First-principles data

revTPSS predicts that FePS3 (C2/m) (remark: it relaxed far from the starting structure) has an average volume per atom of 24 Å³/atom. When FePS3 (C2/m) is measured, the volume is 19.73 Å³/atom (diffraction).
RPBE gives Mn3Al2Si3O12 (Ia-3d) an average volume per atom of 10 Å³/atom. Experimentally, Mn3Al2Si3O12 (Ia-3d) has a volume of 9.78 Å³/atom (156 K, diffraction).
DFT (PBEsol) predicts that wurtzite ZnS has an average volume per atom of 19 Å³/atom. Measurements on it find a volume of 19.81 Å³/atom (diffraction).
DFT (PBE) gives CuFeSe2 (P-42m) an average volume per atom of 21 Å³/atom. Experimentally, CuFeSe2 (P-42c) has a volume of 21.12 Å³/atom (diffraction).
HSE06+D3 gives C14 ScMn2 (P63/mmc) an average volume per atom of 18 Å³/atom.
SCAN gives spinel MgCr2O4 an average volume per atom of 10 Å³/atom. Experiment gives MgCr2O4 (Fd-3m) a volume of 10.32 Å³/atom (293 K, diffraction).
DFT (r2SCAN) predicts that γ'-MoC (P63/mmc) has an average volume per atom of 10 Å³/atom.
BEEF-vdW predicts that LiCaAlF6 (P-31c) has an average volume per atom of 12 Å³/atom. Experimentally, LiCaAlF6 (P-31c) has a volume of 11.63 Å³/atom (diffraction).
PET-OMat (a learned potential that was trained on PBE), at its own relaxed structure and not DFT's gives CeSi (Pnma) an average volume per atom of 23 Å³/atom. Experiment gives it a volume of 24.42 Å³/atom (diffraction).
PBE+U predicts that CoP3 (Im-3) has an average volume per atom of 14 Å³/atom. In experiments on it, the volume is 14.33 Å³/atom (diffraction).
PBE+D3 predicts that C15 HfV2 (Fd-3m) has an average volume per atom of 16 Å³/atom. When it is measured, the volume is 16.97 Å³/atom (diffraction).
revTPSS gives antiperovskite MgNi3C an average volume per atom of 11 Å³/atom.
r2SCANh predicts that perovskite KMgF3 has an average volume per atom of 13 Å³/atom. Measurements on it find a volume of 12.67 Å³/atom (diffraction).
SCAN gives CePt2 (Fd-3m) an average volume per atom of 19 Å³/atom.
r2SCAN+rVV10, at 300 K with vibrations gives rock salt YbSe an average volume per atom of 24 Å³/atom. In the lab, YbSe (Fm-3m) shows a volume of 26.09 Å³/atom (diffraction).
vdW-DF2 gives Hf3Ge2 (P4/mbm) an average volume per atom of 20 Å³/atom.